Calculated properties

Q: What does OFR2 give for NbSnSi6C4Ge4 (Amm2)?
A: The computed band gap is 0.0 eV.

Task: estimate the DFT-r2SCAN result for Lu3C2 (P-3m1).
Answer: average DOS within approximately ±0.2 eV of the Fermi level 0.389 states/eV per atom, shear modulus (VRH average) 35.53 GPa, E_VRH 89.49 GPa, elastic stiffness constant C11 194.4 GPa, elastic stiffness constant C12 46.44 GPa and elastic stiffness constant C13 13.31 GPa

Task: estimate the DFT (LDA) result for Pb (Im-3m, #229) (ε = +1% along [001], all other strain components zero).
Answer: average DOS within approximately ±0.2 eV of the Fermi level 0.563 states/eV per atom, mean Fermi velocity ⟨vF⟩ 13.64 10⁵ m/s, strain energy per atom 0.251 meV per atom and uniaxial normal stress (compression negative) 0.324 GPa

Q: What does DFT-r2SCAN give for gamma-Bi₂Sn₂O₇ (under uniaxial strain of -1% in the [110] direction)?
A: The crystal density is 8.500 g/cm3, the avg. NN distance rNN is 2.127 angstrom, the shortest Sn–X distance (X in the first shell) is 2.055 angstrom, the longest Sn bond length in the first coordination shell is 2.074 angstrom and the average transverse strain is 0.308 %.

Q: What does DFT-HSE06 give for ordered Ta₀.₅Nb₀.₅Sn₂ (I422, #97) ((110)-plane biaxial strain: +4.5%, cell clamped out of plane)?
A: The average DOS within approximately ±0.2 eV of the Fermi level is 0.477 states/eV per atom, the strain energy per atom is 64.00 meV per atom and the average in-plane stress (tensile positive) is 8.970 GPa.

Q: What does vdW-DF-cx give for ordered Ta₀.₅Nb₀.₅S₂ (P1, #1) (remark: doubtful: it includes the strain energy of another functional's geometry)?
A: The E_form is -1.4 eV per atom.

Task: estimate the DFT-HSE06 result for Ba₂TiO₄ (I4/mmm, #139).
Answer: computed direct band gap 3.489 eV and hole effective mass mh* harmonically averaged over directions 1.228 m0

Q: What does DFT-PBEsol give for H₆VO₃F₃ (R3m, #160)?
A: The onset of the high-absorption region (α ≥ 10/μm) is 4.943 eV, the R(589 nm) is 5.430 %, the refractive index at 589 nm is 1.608, the extinction coefficient k at 589 nm is 0.000, the refractive index at 193 nm is 1.679 and the extinction coefficient k at 193 nm is 0.161.

Task: estimate the PET-OMat-S (machine-learned potential) result for TaVPt₄Ni₂ (C222, #21).
Answer: bulk elastic modulus 237 GPa

Q: What does SevenNet-0 (machine-learned potential) give for Na₄BaAs₂ (R-3m, #166) (ε_biax = +3% in the (10-10) plane)?
A: The mean atomic volume is 29 Å^3/atom.

Q: What does PET-MAD-S 1.6 (machine-learned potential) give for KAlSe₂ (I4/mcm, #140)?
A: The lowest zone-centre optic mode frequency (negative when imaginary) is 79.50 cm-1.

Q: What does HSE03 give for MgY₂S₃ (P-3m1, #164)?
A: The computed band gap is 0.0 eV.

Task: estimate the DFT-r2SCAN result for Pb3ZrTi2O9 (Pm) (+2.4% uniaxial strain along [001]).
Answer: longest Zr bond length in the first coordination shell 2.304 angstrom and average transverse strain -0.972 %

Task: estimate the optB88-vdW result for AuIF₆ (Fm-3m, #225).
Answer: mean atomic volume 22 Å^3/atom

Task: estimate the DFT-r2SCAN result for SrCrF₆ (R-3m, #166).
Answer: E_form -3.3 eV per atom

Q: What does DFT-PBEsol give for corundum-type Mg₄Ta₂O₉ (P-3c1, #165) (12 GPa)?
A: The average electron effective mass is 1.08 m0.

Q: What does DFT-r2SCAN give for Ti₆CoAu (I4/mmm, #139)?
A: The bulk elastic modulus is 138 GPa.

Q: What does DFT-r2SCAN give for MnFe₃P₄ (Pmm2, #25)?
A: The E_form is 0.1 eV per atom.

Task: estimate the DFT-PBEsol result for BaCaMg₄As₄ (Cmme, #67).
Answer: mean atomic volume 24 Å^3/atom

Task: estimate the DD-RSH-CAM result for InBiO₄ (Cmcm, #63).
Answer: computed band gap 2.7 eV

Q: What does MS2 give for SrCaHf₂O₆ (P4/mmm, #123)?
A: The average electron effective mass is 0.48 m0.

Task: estimate the r2SCAN+D3(BJ)-ATM result for C₈H₆N₂S₆ (P2₁/c, #14) (0.5 GPa).
Answer: mean atomic volume 13 Å^3/atom
In the lab, C8H6N2S6 (P21/c) at ambient pressure shows a volume of 13.60 Å³/atom (150 K, diffraction).

Q: What does DFT-r2SCAN give for Ba₂Cd₂Sb₂O (I4/mmm, #139) (same cell size and shape as Ba₂Sr₂Sb₂O)?
A: The average DOS within approximately ±0.2 eV of the Fermi level is 0.271 states/eV per atom.

Q: What does DFT-r2SCAN give for Mg₂ZnHgTe₄ (Pmm2, #25)?
A: The mean atomic volume is 33 Å^3/atom.

Q: What does TASK give for F (Fmmm) (at 4 GPa) (remark: doubtful)?
A: The hole effective mass mh* harmonically averaged over directions is 3.115 m0.

Task: estimate the PBEsol+SOC result for Cs2NaSmCl6 (Fm-3m) (at 8 GPa).
Answer: net magnetic moment μ 0.5 Bohr magnetons per atom

Task: estimate the vdW-DF3-opt1 result for RhCoZnAl (F-43m).
Answer: mean atomic volume 12 Å^3/atom

Task: estimate the PBEsol+DMFT result for Fe₃Sn₂ (R-3m, #166) (ε = +3% along [0001], all other strain components zero).
Answer: highest long-lived on-site d-electron moment in the paramagnetic (PM) phase 1.587 μ_B, largest unscreened (instantaneous) d-shell local moment 2.218 μ_B and mass enhancement m*/m 3.910

Q: What does r2SCAN+rVV10 give for YSc2InN (P4/mmm)?
A: The average DOS within approximately ±0.2 eV of the Fermi level is 0.468 states/eV per atom.

Task: estimate the DFT-HSE06 result for Bi₂GeO₅ (Cmc2₁, #36) ((100)-plane biaxial strain: +2%, cell clamped out of plane).
Answer: computed direct band gap 3.735 eV
In experiments on Bi2GeO5 (orthorhombic, Cmc21), the optical gap is 3.35 eV (powder, nanostructure, from absorption edge near 370 nm, nanosheet microflowers, UV-vis diffuse reflectance).

Q: What does DFT-r2SCAN give for Nb₈Ru₃Cu₅ (P4mm, #99)?
A: The crystal density is 9.200 g/cm3, the avg. NN distance rNN is 2.643 angstrom, the a is 4.557 angstrom, the length of lattice vector c is 11.86 angstrom and the average nearest-neighbor distance at the 14-coordinate Nb site is 2.932 angstrom.

Task: estimate the DFT-r2SCAN result for CaTl₂Se₂O₈ (R-3m, #166).
Answer: hole effective mass mh* harmonically averaged over directions 1.865 m0